First-principles data

At the DFT (PBEsol) level, B substituting for C (site 3 of 3) in Hf3ZrC3N (R3m) (1 in 12) shows a ΔE_sub of 1.16 eV. At the r2SCANh level, a neutral Sb-site vacancy in Ga4SbAs3 (P3m1, #156) (32-atom supercell) (remark: doubtful: the moment doesn't fit the electron count, so bands are partly filled on this k-mesh) shows a net spin magnetic moment per cell of 0.505 Bohr magnetons and a highest spin moment of any atom of 0.056 Bohr magnetons. According to PET-OMAD-S (machine-learned potential), nickeline (nickel arsenide) has a cell volume per atom of 14.0 Å³/atom. Experiment gives NiAs (P63/mmc) a volume of 14.07 Å³/atom (diffraction). According to r2SCAN+D3(BJ), Sb substituting for S (site 4 of 6) in PdTiMoS6 (Cm) (1 in 18) has an average DOS within approximately ±0.4 eV of the Fermi level of 0.266 states/eV per atom. According to DFT (PBE), CoMoTa2(110) surface (Fm-3m, #225) (8.8 Å thick film) has a work function Φ of 4.27 eV. At the DFT (PBE) level, a Be dopant on a B site in chalcopyrite CuBS2 (sublattice concentration 1/8) (remark: doubtful: the moment doesn't fit the electron count, so bands are partly filled on this k-mesh) shows a computed widest band gap in the vicinity of the Fermi level of 1.796 eV and a computed gap between the highest occupied and lowest unoccupied levels of 0.000 eV. In experiments on CuBS2 (I-42d), the optical gap is 3.61 eV (at an unstated temperature, by diffuse reflectance, on a powder). At the DFT (PBE) level, GeTiO4(100) surface (Cmmm, #65) (13.0 Å thick film) shows an electron affinity χ of 5.98 eV. At the DFT (PBE) level, Ti2Ni2GePt (Pmn2_1, #31) shows a ΔH_f of -0.57 eV atom⁻¹.